When FeSi-type RuSi (space group P213) is calculated with r2SCAN, the lattice thermal conductivity κ_a at 300 K from r2SCAN BTE calculations is 15.96 W/mK, the lattice thermal cond. κ_latt ∥ b (T = 300 K, r2SCAN, Boltzmann eq.) is 15.96 W/mK, the lattice thermal conductivity along [001] at 300 K obtained by solving the BTE with r2SCAN force constants is 15.96 W/mK, the phonon MFP at 50% of cumulative κ_L at 300 K from the Boltzmann transport equation with r2SCAN is 72.1 nm, the κ_L (avg., isotopically pure, 300 K, r2SCAN-BTE) is 16.63 W/mK and the fractional four-phonon contribution to the inverse lifetime of heat-carrying phonons at 300 K from Boltzmann transport theory at the r2SCAN level is 3.0 %.
When orthorhombic LaGaO3 is calculated with r2SCAN, the lattice thermal conductivity κ_a at 300 K from r2SCAN BTE calculations is 4.88 W/mK, the lattice thermal cond. κ_latt ∥ b (T = 300 K, r2SCAN, Boltzmann eq.) is 3.86 W/mK, the lattice thermal conductivity along [001] at 300 K obtained by solving the BTE with r2SCAN force constants is 5.34 W/mK, the phonon MFP at 50% of cumulative κ_L at 300 K from the Boltzmann transport equation with r2SCAN is 25.8 nm, the κ_L (avg., isotopically pure, 300 K, r2SCAN-BTE) is 4.71 W/mK and the fractional four-phonon contribution to the inverse lifetime of heat-carrying phonons at 300 K from Boltzmann transport theory at the r2SCAN level is 7.0 %.
When Ba3Ta4O12 (space group Im-3m) is calculated with r2SCAN (remark: without scattering by electrons; metallic, and in good metals electrons carry most of the heat; the lattice part leaves out scattering by electrons, so may be too high), the lattice thermal conductivity κ_a at 300 K from r2SCAN BTE calculations is 12.46 W/mK, the lattice thermal cond. κ_latt ∥ b (T = 300 K, r2SCAN, Boltzmann eq.) is 12.46 W/mK, the lattice thermal conductivity along [001] at 300 K obtained by solving the BTE with r2SCAN force constants is 12.46 W/mK, the κ_L (avg., isotopically pure, 300 K, r2SCAN-BTE) is 12.52 W/mK and the max. principal κ_L (300 K, BTE, r2SCAN) is 12.46 W/mK.
We ran r2SCAN on Cd2Ta2O7 (space group Fd-3m) and found that its lattice thermal conductivity κ_a at 300 K from r2SCAN BTE calculations is 2.14 W/mK, its lattice thermal cond. κ_latt ∥ b (T = 300 K, r2SCAN, Boltzmann eq.) is 2.14 W/mK, its lattice thermal conductivity along [001] at 300 K obtained by solving the BTE with r2SCAN force constants is 2.14 W/mK, its phonon MFP at 50% of cumulative κ_L at 300 K from the Boltzmann transport equation with r2SCAN is 2.7 nm, its κ_L (avg., isotopically pure, 300 K, r2SCAN-BTE) is 2.15 W/mK and its fractional four-phonon contribution to the inverse lifetime of heat-carrying phonons at 300 K from Boltzmann transport theory at the r2SCAN level is 27.4 %.
We ran r²SCAN+rVV10 on ZnTe (space group F-43m) and found that its lattice thermal conductivity κ_a at 300 K from r2SCAN BTE calculations is 20.58 W/mK, its lattice thermal cond. κ_latt ∥ b (T = 300 K, r2SCAN, Boltzmann eq.) is 20.58 W/mK, its lattice thermal conductivity along [001] at 300 K obtained by solving the BTE with r2SCAN force constants is 20.58 W/mK, its phonon MFP at 50% of cumulative κ_L at 300 K from the Boltzmann transport equation with r2SCAN is 446.8 nm, its κ_L (avg., isotopically pure, 300 K, r2SCAN-BTE) is 21.53 W/mK and its fractional four-phonon contribution to the inverse lifetime of heat-carrying phonons at 300 K from Boltzmann transport theory at the r2SCAN level is 26.5 %. When it is measured, the thermal conductivity is 13.21 W/(m K) (295 K, photopyroelectric diffusivity and effusivity) and the thermal conductivity is 18 W/(m K) (300 K).
When BaCa2O3 (space group P-3m1) is calculated with r2SCAN, the lattice thermal conductivity κ_a at 300 K from r2SCAN BTE calculations is 4.32 W/mK, the lattice thermal cond. κ_latt ∥ b (T = 300 K, r2SCAN, Boltzmann eq.) is 4.32 W/mK, the lattice thermal conductivity along [001] at 300 K obtained by solving the BTE with r2SCAN force constants is 3.29 W/mK, the phonon MFP at 50% of cumulative κ_L at 300 K from the Boltzmann transport equation with r2SCAN is 9.3 nm, the κ_L (avg., isotopically pure, 300 K, r2SCAN-BTE) is 4.00 W/mK and the fractional four-phonon contribution to the inverse lifetime of heat-carrying phonons at 300 K from Boltzmann transport theory at the r2SCAN level is 9.7 %.
When YAlTeO6 (space group P-31c) is calculated with r2SCAN, the lattice thermal conductivity κ_a at 300 K from r2SCAN BTE calculations is 12.59 W/mK, the lattice thermal cond. κ_latt ∥ b (T = 300 K, r2SCAN, Boltzmann eq.) is 12.59 W/mK, the lattice thermal conductivity along [001] at 300 K obtained by solving the BTE with r2SCAN force constants is 9.87 W/mK, the phonon MFP at 50% of cumulative κ_L at 300 K from the Boltzmann transport equation with r2SCAN is 46.4 nm, the κ_L (avg., isotopically pure, 300 K, r2SCAN-BTE) is 11.79 W/mK and the fractional four-phonon contribution to the inverse lifetime of heat-carrying phonons at 300 K from Boltzmann transport theory at the r2SCAN level is 2.5 %.
We ran r²SCAN+rVV10 on Na2ZrS3 (space group C2/m) and found that its lattice thermal conductivity κ_a at 300 K from r2SCAN BTE calculations is 3.07 W/mK, its lattice thermal cond. κ_latt ∥ b (T = 300 K, r2SCAN, Boltzmann eq.) is 2.64 W/mK, its lattice thermal conductivity along [001] at 300 K obtained by solving the BTE with r2SCAN force constants is 2.05 W/mK, its phonon MFP at 50% of cumulative κ_L at 300 K from the Boltzmann transport equation with r2SCAN is 21.5 nm, its κ_L (avg., isotopically pure, 300 K, r2SCAN-BTE) is 2.54 W/mK and its fractional four-phonon contribution to the inverse lifetime of heat-carrying phonons at 300 K from Boltzmann transport theory at the r2SCAN level is 10.0 %.
When Nb3SiN (space group Cmcm) is calculated with r2SCAN (remark: without scattering by electrons; metallic, and in good metals electrons carry most of the heat; the lattice part leaves out scattering by electrons, so may be too high), the lattice thermal conductivity κ_a at 300 K from r2SCAN BTE calculations is 23.82 W/mK, the lattice thermal cond. κ_latt ∥ b (T = 300 K, r2SCAN, Boltzmann eq.) is 12.65 W/mK, the lattice thermal conductivity along [001] at 300 K obtained by solving the BTE with r2SCAN force constants is 22.41 W/mK, the κ_L (avg., isotopically pure, 300 K, r2SCAN-BTE) is 19.71 W/mK and the max. principal κ_L (300 K, BTE, r2SCAN) is 23.82 W/mK.
When ordered Cd0.5Zn0.5Te0.25Se0.75 (space group C2) is calculated with r²SCAN+rVV10, the lattice thermal conductivity κ_a at 300 K from r2SCAN BTE calculations is 4.70 W/mK, the lattice thermal cond. κ_latt ∥ b (T = 300 K, r2SCAN, Boltzmann eq.) is 4.75 W/mK, the lattice thermal conductivity along [001] at 300 K obtained by solving the BTE with r2SCAN force constants is 4.75 W/mK, the phonon MFP at 50% of cumulative κ_L at 300 K from the Boltzmann transport equation with r2SCAN is 115.2 nm, the κ_L (avg., isotopically pure, 300 K, r2SCAN-BTE) is 4.85 W/mK and the fractional four-phonon contribution to the inverse lifetime of heat-carrying phonons at 300 K from Boltzmann transport theory at the r2SCAN level is 18.3 %.
We ran r²SCAN+rVV10 on ordered Cd0.8Zn0.2Se (space group R3m) and found that its lattice thermal conductivity κ_a at 300 K from r2SCAN BTE calculations is 4.35 W/mK, its lattice thermal cond. κ_latt ∥ b (T = 300 K, r2SCAN, Boltzmann eq.) is 4.35 W/mK, its lattice thermal conductivity along [001] at 300 K obtained by solving the BTE with r2SCAN force constants is 3.68 W/mK, its phonon MFP at 50% of cumulative κ_L at 300 K from the Boltzmann transport equation with r2SCAN is 84.7 nm, its κ_L (avg., isotopically pure, 300 K, r2SCAN-BTE) is 4.19 W/mK and its fractional four-phonon contribution to the inverse lifetime of heat-carrying phonons at 300 K from Boltzmann transport theory at the r2SCAN level is 29.9 %.
We ran r2SCAN on AgZn2InS4 (space group I-42m) and found that its lattice thermal conductivity κ_a at 300 K from r2SCAN BTE calculations is 3.96 W/mK, its lattice thermal cond. κ_latt ∥ b (T = 300 K, r2SCAN, Boltzmann eq.) is 3.96 W/mK, its lattice thermal conductivity along [001] at 300 K obtained by solving the BTE with r2SCAN force constants is 3.47 W/mK, its phonon MFP at 50% of cumulative κ_L at 300 K from the Boltzmann transport equation with r2SCAN is 60.5 nm, its κ_L (avg., isotopically pure, 300 K, r2SCAN-BTE) is 3.85 W/mK and its fractional four-phonon contribution to the inverse lifetime of heat-carrying phonons at 300 K from Boltzmann transport theory at the r2SCAN level is 27.6 %.
When chalcopyrite MgSnAs2 (space group I-42d) is calculated with r²SCAN+rVV10, the lattice thermal conductivity κ_a at 300 K from r2SCAN BTE calculations is 12.89 W/mK, the lattice thermal cond. κ_latt ∥ b (T = 300 K, r2SCAN, Boltzmann eq.) is 12.89 W/mK, the lattice thermal conductivity along [001] at 300 K obtained by solving the BTE with r2SCAN force constants is 13.49 W/mK, the phonon MFP at 50% of cumulative κ_L at 300 K from the Boltzmann transport equation with r2SCAN is 280.7 nm, the κ_L (avg., isotopically pure, 300 K, r2SCAN-BTE) is 13.35 W/mK and the fractional four-phonon contribution to the inverse lifetime of heat-carrying phonons at 300 K from Boltzmann transport theory at the r2SCAN level is 11.0 %.
We ran r2SCAN on Bi2Mg4O9 (space group P-3c1) and found that its lattice thermal conductivity κ_a at 300 K from r2SCAN BTE calculations is 7.50 W/mK, its lattice thermal cond. κ_latt ∥ b (T = 300 K, r2SCAN, Boltzmann eq.) is 7.50 W/mK, its lattice thermal conductivity along [001] at 300 K obtained by solving the BTE with r2SCAN force constants is 9.13 W/mK, its phonon MFP at 50% of cumulative κ_L at 300 K from the Boltzmann transport equation with r2SCAN is 95.7 nm, its κ_L (avg., isotopically pure, 300 K, r2SCAN-BTE) is 8.12 W/mK and its fractional four-phonon contribution to the inverse lifetime of heat-carrying phonons at 300 K from Boltzmann transport theory at the r2SCAN level is 2.5 %.
We ran r²SCAN+rVV10 on AgZn2AlTe4 (space group I-42m) and found that its lattice thermal conductivity κ_a at 300 K from r2SCAN BTE calculations is 4.67 W/mK, its lattice thermal cond. κ_latt ∥ b (T = 300 K, r2SCAN, Boltzmann eq.) is 4.67 W/mK, its lattice thermal conductivity along [001] at 300 K obtained by solving the BTE with r2SCAN force constants is 4.08 W/mK, its phonon MFP at 50% of cumulative κ_L at 300 K from the Boltzmann transport equation with r2SCAN is 139.6 nm, its κ_L (avg., isotopically pure, 300 K, r2SCAN-BTE) is 4.53 W/mK and its fractional four-phonon contribution to the inverse lifetime of heat-carrying phonons at 300 K from Boltzmann transport theory at the r2SCAN level is 21.7 %.
We ran r2SCAN on CuAlTe2 (space group I-42d) and found that its lattice thermal conductivity κ_a at 300 K from r2SCAN BTE calculations is 9.91 W/mK, its lattice thermal cond. κ_latt ∥ b (T = 300 K, r2SCAN, Boltzmann eq.) is 9.91 W/mK, its lattice thermal conductivity along [001] at 300 K obtained by solving the BTE with r2SCAN force constants is 9.68 W/mK, its phonon MFP at 50% of cumulative κ_L at 300 K from the Boltzmann transport equation with r2SCAN is 149.0 nm, its κ_L (avg., isotopically pure, 300 K, r2SCAN-BTE) is 10.07 W/mK and its fractional four-phonon contribution to the inverse lifetime of heat-carrying phonons at 300 K from Boltzmann transport theory at the r2SCAN level is 16.3 %. When it is measured, the thermal conductivity is 5.6 W/(m K) (300 K, less the electrons' part).
We ran r2SCAN on Y5GaTe5 (space group C2/m) (remark: without scattering by electrons; metallic, and in good metals electrons carry most of the heat; the lattice part leaves out scattering by electrons, so may be too high) and found that its lattice thermal conductivity κ_a at 300 K from r2SCAN BTE calculations is 3.95 W/mK, its lattice thermal cond. κ_latt ∥ b (T = 300 K, r2SCAN, Boltzmann eq.) is 7.72 W/mK, its lattice thermal conductivity along [001] at 300 K obtained by solving the BTE with r2SCAN force constants is 4.27 W/mK, its κ_L (avg., isotopically pure, 300 K, r2SCAN-BTE) is 5.40 W/mK and its max. principal κ_L (300 K, BTE, r2SCAN) is 7.72 W/mK.
We ran r2SCAN on Ga2Sn2S5 (space group Pna21) and found that its lattice thermal conductivity κ_a at 300 K from r2SCAN BTE calculations is 1.31 W/mK, its lattice thermal conductivity along [001] at 300 K obtained by solving the BTE with r2SCAN force constants is 1.31 W/mK, its phonon MFP at 50% of cumulative κ_L at 300 K from the Boltzmann transport equation with r2SCAN is 43.4 nm and its fractional four-phonon contribution to the inverse lifetime of heat-carrying phonons at 300 K from Boltzmann transport theory at the r2SCAN level is 10.8 %.
When AgZnInTe3 (space group Cm) is calculated with r2SCAN, the lattice thermal conductivity κ_a at 300 K from r2SCAN BTE calculations is 2.50 W/mK, the lattice thermal cond. κ_latt ∥ b (T = 300 K, r2SCAN, Boltzmann eq.) is 2.86 W/mK, the lattice thermal conductivity along [001] at 300 K obtained by solving the BTE with r2SCAN force constants is 2.31 W/mK, the phonon MFP at 50% of cumulative κ_L at 300 K from the Boltzmann transport equation with r2SCAN is 110.6 nm, the κ_L (avg., isotopically pure, 300 K, r2SCAN-BTE) is 2.59 W/mK and the fractional four-phonon contribution to the inverse lifetime of heat-carrying phonons at 300 K from Boltzmann transport theory at the r2SCAN level is 25.1 %.
When Ba6HfO8 (space group Fm-3m) is calculated with r2SCAN, the lattice thermal conductivity κ_a at 300 K from r2SCAN BTE calculations is 1.85 W/mK, the lattice thermal cond. κ_latt ∥ b (T = 300 K, r2SCAN, Boltzmann eq.) is 1.85 W/mK, the lattice thermal conductivity along [001] at 300 K obtained by solving the BTE with r2SCAN force constants is 1.85 W/mK, the phonon MFP at 50% of cumulative κ_L at 300 K from the Boltzmann transport equation with r2SCAN is 7.5 nm, the κ_L (avg., isotopically pure, 300 K, r2SCAN-BTE) is 1.85 W/mK and the fractional four-phonon contribution to the inverse lifetime of heat-carrying phonons at 300 K from Boltzmann transport theory at the r2SCAN level is 12.3 %.
When Ag2MgGeSe4 (space group I-4) is calculated with r²SCAN+rVV10, the lattice thermal conductivity κ_a at 300 K from r2SCAN BTE calculations is 0.43 W/mK, the lattice thermal cond. κ_latt ∥ b (T = 300 K, r2SCAN, Boltzmann eq.) is 0.43 W/mK, the lattice thermal conductivity along [001] at 300 K obtained by solving the BTE with r2SCAN force constants is 0.39 W/mK, the phonon MFP at 50% of cumulative κ_L at 300 K from the Boltzmann transport equation with r2SCAN is 2.3 nm, the κ_L (avg., isotopically pure, 300 K, r2SCAN-BTE) is 0.42 W/mK and the fractional four-phonon contribution to the inverse lifetime of heat-carrying phonons at 300 K from Boltzmann transport theory at the r2SCAN level is 30.8 %.
We ran r2SCAN on ordered Mg0.25Cd0.75S (space group P-43m) and found that its lattice thermal conductivity κ_a at 300 K from r2SCAN BTE calculations is 8.84 W/mK, its lattice thermal cond. κ_latt ∥ b (T = 300 K, r2SCAN, Boltzmann eq.) is 8.84 W/mK, its lattice thermal conductivity along [001] at 300 K obtained by solving the BTE with r2SCAN force constants is 8.84 W/mK, its phonon MFP at 50% of cumulative κ_L at 300 K from the Boltzmann transport equation with r2SCAN is 164.4 nm, its κ_L (avg., isotopically pure, 300 K, r2SCAN-BTE) is 9.15 W/mK and its fractional four-phonon contribution to the inverse lifetime of heat-carrying phonons at 300 K from Boltzmann transport theory at the r2SCAN level is 25.0 %.
When Sr3Ga2As4 (space group C2/c) is calculated with r²SCAN+rVV10, the lattice thermal conductivity κ_a at 300 K from r2SCAN BTE calculations is 1.84 W/mK, the lattice thermal cond. κ_latt ∥ b (T = 300 K, r2SCAN, Boltzmann eq.) is 2.00 W/mK, the lattice thermal conductivity along [001] at 300 K obtained by solving the BTE with r2SCAN force constants is 1.57 W/mK, the phonon MFP at 50% of cumulative κ_L at 300 K from the Boltzmann transport equation with r2SCAN is 32.5 nm, the κ_L (avg., isotopically pure, 300 K, r2SCAN-BTE) is 1.81 W/mK and the fractional four-phonon contribution to the inverse lifetime of heat-carrying phonons at 300 K from Boltzmann transport theory at the r2SCAN level is 7.8 %.
When ordered Mg0.25Hg0.25Cd0.5Te (space group I-42m) is calculated with r²SCAN+rVV10, the lattice thermal conductivity κ_a at 300 K from r2SCAN BTE calculations is 1.32 W/mK, the lattice thermal cond. κ_latt ∥ b (T = 300 K, r2SCAN, Boltzmann eq.) is 1.32 W/mK, the lattice thermal conductivity along [001] at 300 K obtained by solving the BTE with r2SCAN force constants is 1.26 W/mK, the phonon MFP at 50% of cumulative κ_L at 300 K from the Boltzmann transport equation with r2SCAN is 54.3 nm, the κ_L (avg., isotopically pure, 300 K, r2SCAN-BTE) is 1.30 W/mK and the fractional four-phonon contribution to the inverse lifetime of heat-carrying phonons at 300 K from Boltzmann transport theory at the r2SCAN level is 31.6 %.
We ran r2SCAN on α-MgSO4 and found that its lattice thermal conductivity κ_a at 300 K from r2SCAN BTE calculations is 12.66 W/mK, its lattice thermal cond. κ_latt ∥ b (T = 300 K, r2SCAN, Boltzmann eq.) is 7.89 W/mK, its lattice thermal conductivity along [001] at 300 K obtained by solving the BTE with r2SCAN force constants is 7.13 W/mK, its phonon MFP at 50% of cumulative κ_L at 300 K from the Boltzmann transport equation with r2SCAN is 18.9 nm, its κ_L (avg., isotopically pure, 300 K, r2SCAN-BTE) is 9.36 W/mK and its fractional four-phonon contribution to the inverse lifetime of heat-carrying phonons at 300 K from Boltzmann transport theory at the r2SCAN level is 9.8 %.
We ran r2SCAN on foordite (SnNb2O6) and found that its lattice thermal conductivity κ_a at 300 K from r2SCAN BTE calculations is 2.16 W/mK, its lattice thermal cond. κ_latt ∥ b (T = 300 K, r2SCAN, Boltzmann eq.) is 2.34 W/mK, its lattice thermal conductivity along [001] at 300 K obtained by solving the BTE with r2SCAN force constants is 2.86 W/mK, its phonon MFP at 50% of cumulative κ_L at 300 K from the Boltzmann transport equation with r2SCAN is 12.1 nm, its κ_L (avg., isotopically pure, 300 K, r2SCAN-BTE) is 2.46 W/mK and its fractional four-phonon contribution to the inverse lifetime of heat-carrying phonons at 300 K from Boltzmann transport theory at the r2SCAN level is 16.0 %.
We ran r2SCAN on Ba2ZnGe2O7 (space group P-421m) and found that its lattice thermal conductivity κ_a at 300 K from r2SCAN BTE calculations is 2.46 W/mK, its lattice thermal cond. κ_latt ∥ b (T = 300 K, r2SCAN, Boltzmann eq.) is 2.46 W/mK, its lattice thermal conductivity along [001] at 300 K obtained by solving the BTE with r2SCAN force constants is 1.98 W/mK, its phonon MFP at 50% of cumulative κ_L at 300 K from the Boltzmann transport equation with r2SCAN is 42.7 nm, its κ_L (avg., isotopically pure, 300 K, r2SCAN-BTE) is 2.32 W/mK and its fractional four-phonon contribution to the inverse lifetime of heat-carrying phonons at 300 K from Boltzmann transport theory at the r2SCAN level is 11.0 %.
We ran r²SCAN+rVV10 on orthorhombic SiSe2 (space group Ibam) and found that its lattice thermal conductivity κ_a at 300 K from r2SCAN BTE calculations is 0.70 W/mK, its lattice thermal cond. κ_latt ∥ b (T = 300 K, r2SCAN, Boltzmann eq.) is 0.79 W/mK, its lattice thermal conductivity along [001] at 300 K obtained by solving the BTE with r2SCAN force constants is 14.74 W/mK, its phonon MFP at 50% of cumulative κ_L at 300 K from the Boltzmann transport equation with r2SCAN is 20.2 nm, its κ_L (avg., isotopically pure, 300 K, r2SCAN-BTE) is 5.69 W/mK and its fractional four-phonon contribution to the inverse lifetime of heat-carrying phonons at 300 K from Boltzmann transport theory at the r2SCAN level is 20.1 %.
When Zn2InPN4 (space group Pmn21) is calculated with r2SCAN, the lattice thermal conductivity κ_a at 300 K from r2SCAN BTE calculations is 31.44 W/mK, the lattice thermal cond. κ_latt ∥ b (T = 300 K, r2SCAN, Boltzmann eq.) is 23.62 W/mK, the lattice thermal conductivity along [001] at 300 K obtained by solving the BTE with r2SCAN force constants is 31.38 W/mK, the phonon MFP at 50% of cumulative κ_L at 300 K from the Boltzmann transport equation with r2SCAN is 367.5 nm, the κ_L (avg., isotopically pure, 300 K, r2SCAN-BTE) is 29.58 W/mK and the fractional four-phonon contribution to the inverse lifetime of heat-carrying phonons at 300 K from Boltzmann transport theory at the r2SCAN level is 3.7 %.
We ran r²SCAN+rVV10 on CdZnTe2 (space group P-4m2) and found that its lattice thermal conductivity κ_a at 300 K from r2SCAN BTE calculations is 5.93 W/mK, its lattice thermal cond. κ_latt ∥ b (T = 300 K, r2SCAN, Boltzmann eq.) is 5.93 W/mK, its lattice thermal conductivity along [001] at 300 K obtained by solving the BTE with r2SCAN force constants is 5.11 W/mK, its phonon MFP at 50% of cumulative κ_L at 300 K from the Boltzmann transport equation with r2SCAN is 92.6 nm, its κ_L (avg., isotopically pure, 300 K, r2SCAN-BTE) is 5.77 W/mK and its fractional four-phonon contribution to the inverse lifetime of heat-carrying phonons at 300 K from Boltzmann transport theory at the r2SCAN level is 24.0 %. When Cd0.5Zn0.5Te (alloy, F-43m) is measured, the thermal conductivity is 2.473 W/(m K) (295 K, photopyroelectric diffusivity and effusivity).
We ran r²SCAN+rVV10 on KNaTiO3 (space group C2/c) and found that its lattice thermal conductivity κ_a at 300 K from r2SCAN BTE calculations is 3.62 W/mK, its lattice thermal cond. κ_latt ∥ b (T = 300 K, r2SCAN, Boltzmann eq.) is 3.28 W/mK, its lattice thermal conductivity along [001] at 300 K obtained by solving the BTE with r2SCAN force constants is 6.55 W/mK, its phonon MFP at 50% of cumulative κ_L at 300 K from the Boltzmann transport equation with r2SCAN is 14.1 nm, its κ_L (avg., isotopically pure, 300 K, r2SCAN-BTE) is 4.44 W/mK and its fractional four-phonon contribution to the inverse lifetime of heat-carrying phonons at 300 K from Boltzmann transport theory at the r2SCAN level is 13.0 %.
When Cu2HgSiTeS3 (space group Cm) is calculated with r2SCAN, the lattice thermal conductivity κ_a at 300 K from r2SCAN BTE calculations is 1.10 W/mK, the lattice thermal cond. κ_latt ∥ b (T = 300 K, r2SCAN, Boltzmann eq.) is 1.01 W/mK, the lattice thermal conductivity along [001] at 300 K obtained by solving the BTE with r2SCAN force constants is 0.82 W/mK, the phonon MFP at 50% of cumulative κ_L at 300 K from the Boltzmann transport equation with r2SCAN is 19.2 nm, the κ_L (avg., isotopically pure, 300 K, r2SCAN-BTE) is 0.93 W/mK and the fractional four-phonon contribution to the inverse lifetime of heat-carrying phonons at 300 K from Boltzmann transport theory at the r2SCAN level is 30.6 %.